First-principles data

1. hexagonal In₂ZnGeO₆ [P6̄m2, #187]: MACE-MPA-0 (machine-learned potential) compression modulus 113 GPa
2. tetragonal AgRbO [I4/mmm, #139]: PET-OMAD-S+D3(BJ) (machine-learned potential) V/N 22.5 Å³/atom [experimental value: volume = 23.74 Å³/atom (diffraction)]
3. InGaSSe [P-6m2], at 2 GPa: r2SCAN+rVV10 theoretical lowest direct bandgap 1.089 eV
4. inverse spinel MgGa2O4 [Imma], -1.6% uniaxial strain along [010]: GFN1-xTB (tight binding) V/N 10.5 Å³/atom
5. wurtzite indium monoarsenide, under biaxial strain of -3% in the (0001) plane: LDA theoretical Eg 0.00 eV [experimental value: InAs (wurtzite, P63mc): band gap = 0.44 eV (nanostructure, 300 K, polarized photocurrent spectroscopy)]
6. orthorhombic ordered Sn₀.₁₂₅Ge₀.₈₇₅ [Pmm2, #25]: PBEsol V/N 24.2 Å³/atom
7. TaNbP2 [Pmm2], +2% uniaxial strain along [010]: r2SCAN+rVV10 theoretical Eg 0.00 eV
8. tetragonal Mn₂NdSi₂ [I4/mmm, #139], +2.25% uniaxial deformation along [110]: r2SCAN+rVV10 N(E) within ~0.2 eV of EF 0.762 states/eV per atom, near-EF spin polarization -20.19 %, maximum atom-resolved spin moment 2.976 Bohr magnetons, longitudinal stress in uniaxial tension (+) or compression (−) 3.904 GPa [experimental value: unstrained Mn2NdSi2 (I4/mmm): ordered moment = 2.83 μB (for Nd, 1.6 K, neutron diffraction)]
9. Sn5Ge4Si [R3m]: r2SCAN+SOC (remark: doubtful) N(E) within ~0.2 eV of EF 0.053 states/eV per atom
10. PtPdNi2Si4 [Pm], -1.2% biaxial strain in the (010) plane: PBE V/N 13.7 Å³/atom
11. trigonal CrWTaC [P3̄m1, #164], +1.2% uniaxial deformation along [0001]: r2SCAN N(E) within ~0.2 eV of EF 0.744 states/eV per atom
12. orthorhombic TiZrSrBaO₆ [Pmmm, #47], -0.8% uniaxial deformation along [010]: PBE E_strain 0.736 meV/atom, longitudinal stress in uniaxial tension (+) or compression (−) -1.963 GPa
13. ScAlN2 [R-3m], +1% biaxial strain in the (10-10) plane: rev-vdW-DF2 mh* (harmonic average over directions) 0.481 m₀, E_strain 2.929 meV/atom, average in-plane normal stress (+ tensile, − compressive) 4.689 GPa
14. cubic Cu₂AgSb [F4̄3m, #216], under an applied pressure of 4 GPa: r2SCAN (remark: without LO-TO splitting) top zone-centre optical mode 133 cm-1
15. rhombohedral SnZn₂GeO₆ [R3, #146], under biaxial strain of -4.5% in the (0001) plane: PBE a-axis length 4.987 Å, c 14.33 Å, calculated density 6.747 g/cm3, mean distance to the closest neighbouring atom 1.931 Å, shortest Zn nearest-neighbour distance 1.959 Å, longest Zn–X distance (X = first-shell neighbor) 1.976 Å
16. tetragonal ordered Hf₀.₅Ti₀.₅O₂ [P4̄m2, #115]: PBEsol theoretical Eg 2.36 eV [experimental value: Hf0.5Ti0.5O2 (orthorhombic, Pbcn): optical gap = 3.42 eV (film, annealed, indirect allowed transition, XPS Hf:Ti 0.38:0.62, optical absorption)]
17. trigonal ordered AgCl₀.₅Br₀.₅ [P3m1, #156]: vdW-DF-C09 V/N 27.9 Å³/atom
18. orthorhombic Pd₅Pt₅Ba₂ [Cmmm, #65]: PBEsol E_f -0.42 eV atom⁻¹
19. hexagonal HgBaAs [P6₃/mmc, #194]: PET-OMAD-S (machine-learned potential) (remark: without LO-TO splitting) top zone-centre optical mode 125 cm-1
20. MoCrO₆, two-dimensional (2D) nanosheet, in-plane strain: +1%, biaxial: PBEsol (remark: doubtful) ionisation energy 8.70 eV
21. D019 SnTi₃, shear strain of +4.5% between the [112̄0] and [0001] directions: PBE N(E) within ~0.2 eV of EF 1.036 states/eV per atom
22. orthorhombic MnCs₂Te₂ [Ibam, #72], -1.5% uniaxial deformation along [010]: r2SCAN total magnetic moment per atom 1.00 μB per atom
23. orthorhombic PdCoF₄ [Cmmm, #65], +1.5% biaxial (001) strain at constant perpendicular cell length: PBE total magnetic moment per atom 0.22 μB per atom
24. Ga₂In₂SSe₃, two-dimensional (2D) nanosheet, in-plane strain: +4.8%, biaxial: GLLB-SC theoretical Eg 1.66 eV
25. Mn2SSe [C2/m], +0.8% uniaxial strain along [001]: LDA total magnetic moment per atom 0.00 μB per atom
26. monoclinic ordered Ta₀.₅Nb₀.₅N [C2, #5], -1.2% uniaxial deformation along [100]: revTPSS V/N 10.8 Å³/atom
27. tetragonal Cu₄RuCo [P4/mmm, #123]: r2SCAN total density of states (TDOS) at EF 0.647 states/eV per atom, near-EF spin polarization -47.44 %, maximum atom-resolved spin moment 2.015 Bohr magnetons
28. monoclinic Ta₂YLaO₈ [C2, #5], under biaxial strain of -1.6% in the (100) plane: SevenNet-l3i5 (machine-learned potential) E_strain 5.128 meV/atom, average in-plane normal stress (+ tensile, − compressive) -3.967 GPa
29. 2H-niobium(IV) selenide, under biaxial strain of -0.5% in the (0001) plane: optB88-vdW theoretical Eg 0.00 eV [experimental value: unstrained NbSe2 (P63/mmc): band gap = 0 eV (a metal, no gap)]
30. MgGeO3 [R32], +0.8% biaxial strain in the (11-20) plane: r2SCAN V/N 9.7 Å³/atom [experimental value: unstrained MgGeO3 (C2/c): volume = 10.88 Å³/atom (293 K, diffraction)]
31. rhombohedral RuBiO₃ [R3c, #161], under biaxial strain of -1.2% in the (0001) plane: PBE V/N 12.3 Å³/atom
32. monoclinic Zr₂HfSe₆ [C2/m, #12], +1.6% uniaxial deformation along [100]: SevenNet-l3i5+D3(BJ) (machine-learned potential) E_strain 1.585 meV/atom, longitudinal stress in uniaxial tension (+) or compression (−) 1.299 GPa